Computed values

Pd6CuBi in P4/mmm, bismuth-site antimony, 1 of 4 replaced by HSE06 => N(E) within ~0.4 eV of E_F 0.588 states/eV per atom
InAlSe2 in I4/mcm by MACE-MPA-0 (machine-learned potential) (remark: without LO-TO splitting) => ω_max(Γ) 381 cm^-1
Ra2AsI (11-20) in R-3m, t_film = 9.8 Å by LDA (remark: doubtful: it includes the strain energy of another functional's geometry) => E_surf 0.52 J/m²
KCr5Se8 in C2/m by HSE06 => calculated largest gap near E_F 0.926 eV, calculated highest occupied to lowest unoccupied eigenvalue gap 0.926 eV, max. atomic spin moment m_s 3.156 μB
LaGaAl3 (100) in I4mm, t_film = 10.6 Å by LDA (remark: doubtful: it includes the strain energy of another functional's geometry) => E_surf 1.11 J/m²
LiZrCoGe in F-43m by r2SCANh => calculated largest gap near E_F 1.796 eV, calculated highest occupied to lowest unoccupied eigenvalue gap 1.796 eV
Sc6NiZn5 in Cmmm, neutral zinc on the scandium site (next to 1 Ni, 6 Sc and 7 Zn), relative to the pure elements, supercell of 36 atoms by r2SCAN => formation enthalpy 0.82 eV
omega-phase Ti, substitutional tin dopant (14-fold site), 1 of 36 replaced by r2SCAN (remark: doubtful: the average over energy may be far from the value at the Fermi level itself, and can even change the other way) => N(E) within ~0.4 eV of E_F 1.021 states/eV per atom
ScZr2Ni2 (100) in P4/mbm, t_film = 3.6 Å by r2SCAN+rVV10 => N(E) within ~0.2 eV of E_F 1.154 states/eV per atom
Ta4TiTl3 in Cmmm by r2SCAN (remark: doubtful: it includes the strain energy of another functional's geometry) => alloy formation enthalpy from the Cmmm parent compounds Ti5Tl3 and Ta5Tl3 25.90 meV per atom
Ta2Si in Pnma, neutral silicon on the tantalum site (9-fold site), silicon-rich, 24 atoms/cell by HSE06 (remark: doubtful: it includes the strain energy of another functional's geometry) => formation enthalpy 1.86 eV
chalcopyrite CuAlS2 by r2SCAN => volume per atom 18.3 A^3/atom [measured: volume = 18.57 Å³/atom (diffraction)]